First-principles data

formula  space group  case  theory  remark  calculated bandgap energy [eV]  lab value
TaNb$_2$TiC$_4$  Pmm2  -  DFT (r2SCAN)  -  0.00  -
Ta2WVP4  P-6m2  -  rSCAN  -  0.00  -
SrMgZrPt2  I-4m2  -  HSE12s  -  0.00  -
Al$_5$CuAg$_4$  P-6m2  -  hybrid DFT (HSE06)  -  0.00  -
Sn$_2$Cu$_3$S$_2$  R-3m  on the lattice of Pd3Sn2S2  DFT (PBEsol)  -  0.00  -
Cd$_3$MgS$_4$  P-43m  -  hybrid DFT (HSE06)  -  2.70  -
SrCa2P2  P-3m1  -  mBEEF  -  2.28  -
In$_2$CuAgSe$_4$  I-4  at 4 GPa  PBEsol0  -  1.48  In2CuAgSe4 (alloy, I-42d): band gap = 1.09 eV (film, 300 K, optical transmission)
Ba6MgZnS8  R32  -  DFT (r2SCAN)  -  2.41  -
Cu$_2$W$_3$  I4/mmm  -  mBEEF  -  0.00  -
TiV3NiZn  I4/mmm  -  DFT (r2SCAN)  -  0.00  -
TiMnF$_6$  Fm-3m  +2% uniaxial strain along [111], other dimensions held  LAK  -  2.35  -
Sc3CuGaAl2Ge2  Amm2  -  DFT (LDA)  -  0.00  -
Sc$_2$Se$_3$  P2$_1$/m  -  hybrid DFT (HSE06)  -  1.84  Sc2Se3 (Fddd): band gap = 2.13 eV
Au$_4$PtBa  Cmmm  at 1 GPa  LAK  -  0.00  -
Zn2Cu  P4/nmm  -  WC  -  0.00  -
AgPtZrMg  F-43m  -  mBEEF  -  0.00  -
NiPtIr$_2$  I-4m2  +1.5% biaxial strain in the (001) plane  HSEsol  -  0.00  -
CrNb$_6$  C2/m  -  N12  -  0.00  -
PtVTa$_2$  P4/mmm  -  rev-vdW-DF2  -  0.00  -
Ru$_5$NiCo$_2$  I4/mmm  -  r2SCAN+rVV10  -  0.00  -
AlGaAsSb  Pmm2  -  hybrid DFT (HSE06)  -  0.82  -
TeAsF  P3m1  -  DD-r2SCANH  -  2.05  -
TlSrCsI$_6$  P312  -  DFT (r2SCAN)  -  1.27  -
SnCoLi$_2$O$_4$  P2/m  -  hybrid DFT (HSE06)  -  3.42  -
Si$_2$CN$_4$  Aea2  -2.4% uniaxial strain along [100]  HISS  -  6.53  -
MgSrSe$_2$  R-3m  +1.5% biaxial strain in the (0001) plane  PBEsol0  -  3.53  -
MoLuO$_4$Cl  P-1  +2% biaxial strain in the (001) plane  hybrid DFT (HSE06)  -  3.92  -
CuCo$_2$Ti$_3$  P-3m1  -  hybrid DFT (HSE06)  doubtful  0.00  -
GaRhSr  P4/nmm  +1.5% biaxial strain in the (001) plane, other dimensions held  HISS  -  0.00  -
V4N2AsSb  P-6m2  -  DFT (r2SCAN)  -  0.00  -
SnPtTe4  P2/m  -  DFT (PBEsol)  -  0.00  -